| formula | space group | theory | formation energy [eV per atom] | expt. |
|---|---|---|---|---|
| β-cadmium tellurite | Pnma, #62 | r2SCAN+rVV10, corrected for spin-orbit coupling | -1.28 | CdTeO3 (phase not stated): formation enthalpy -645.6 kJ/mol (crystalline) |
| CeN | Fm-3m | vdW-DF3-opt2 | -1.65 | formation enthalpy -78 kcal/mol (298 K) |
| FeSiO3 (ferrous metasilicate) | Pbca, #61 | BLYP | -2.12 | formation enthalpy -2390.4 kJ/mol for Fe2Si2O6, or -2.4775 eV/atom (ferrosilite, 298 K) |
| CdI6Tl4 | P4/mnc, #128 | MS2 | -0.58 | - |
| AgGeYb | P-62m, #189 | optB86b-vdW | -0.54 | - |
| Li2EuGeS4 | I-42m | r2SCAN+D3 | -1.45 | - |
| YbB6 (ytterbium hexaboride) | Pm-3m, #221 | LDA | -0.40 | - |
| BaLa2O5Zn | I4/mcm, #140 | revPBE | -2.64 | - |
| BaCuSeF | P4/nmm | vdW-DF2 | -2.19 | - |
| marcasite-type ruthenium diantimonide | - | BEEF-vdW | -0.18 | formation enthalpy -50.39 kJ/mol (powder, high-temperature direct synthesis calorimetry) |
| O5S2Sm2Ti2 | I4/mmm, #139 | PBE | -2.90 | - |
| perovskite potassium copper trifluoride | I4/mcm, #140 | HSEsol | -2.33 | - |
| monoclinic sodium antimony disulfide | C2/c, #15 | r2SCAN-L | -0.80 | - |
| RbCuZrSe3 | Cmcm | r2SCAN | -1.33 | - |
| rubidium-intercalated graphite (RbC8) | - | r2SCAN+rVV10 | -0.06 | formation enthalpy -11.6 kcal/mol (298 K) |
| zincblende cuprous chloride | F-43m, #216 | revPBE | -0.34 | formation enthalpy -137.2 kJ/mol (nantokite, 298 K) |